Simulation summary

Within r2SCAN, Ba2TlTaO6 in Fm-3m (remark: without LO-TO splitting) is found to have a highest phonon wavenumber at q = 0 (without LO–TO splitting) of 807 cm-1.

Within r2SCAN, PtPd2Zn in Pmmm is found to have a density of states within about 0.4 eV of the Fermi energy of 0.788 states/eV per atom.

La3CoSn in Pm-3m (+1.6% biaxial strain in (111), no Poisson relaxation) was studied in r2SCAN, where its density of states within about 0.2 eV of the Fermi energy equals 0.689 states/eV per atom, its ΔE vs. the undeformed cell equals 5.861 meV atom⁻¹ and its avg. in-plane stress (+ = tension) equals 1.911 GPa.

As measured, Sr2SnO4 (Cmce) at ambient pressure has an optical gap of 4.6 eV (roughly, at an unstated temperature, by optical absorption). Within HSE06, Sr2SnO4 in Cmce (at 2.5 GPa) is found to have a computed direct gap E_g,dir of 4.992 eV.

Within r2SCAN, Mg2Cd2S3Te in Cmmm is found to have a bulk modulus B of 72 GPa.

CoPb2I6 in C2/m was studied in HSE06, where its computed E_gap equals 2.25 eV.

Within r2SCAN, HgZnSe2 in Pmc2_1 is found to have a conduction-band effective mass of 0.05 m0.

Ir7In in Fm-3m was studied in PET-OMat-S (machine-learned potential), where its enthalpy of formation equals 0.05 eV/atom.

Within HSE06, SrCuAsF in P4/nmm (+1.12% shear strain between [100] and [001]) (remark: without LO-TO splitting) is found to have a highest phonon wavenumber at q = 0 (without LO–TO splitting) of 284 cm-1.

Within PBEsol, palladium diselenide in Pbca (-1% axial strain in the [100] direction) is found to have a ΔE vs. the undeformed cell of 0.111 meV atom⁻¹ and a uniaxial normal stress (compression negative) of -0.427 GPa.

Sr2AgCd in Amm2 was studied in HSE06, where its enthalpy of formation equals -0.27 eV/atom.

Within PET-OMAD-S (machine-learned potential), Ca2HgNAs in P4/mmm (on the lattice of Ca2HgNSb) is found to have a softest optical mode frequency at q = 0 (negative if unstable) of -43.46 cm-1.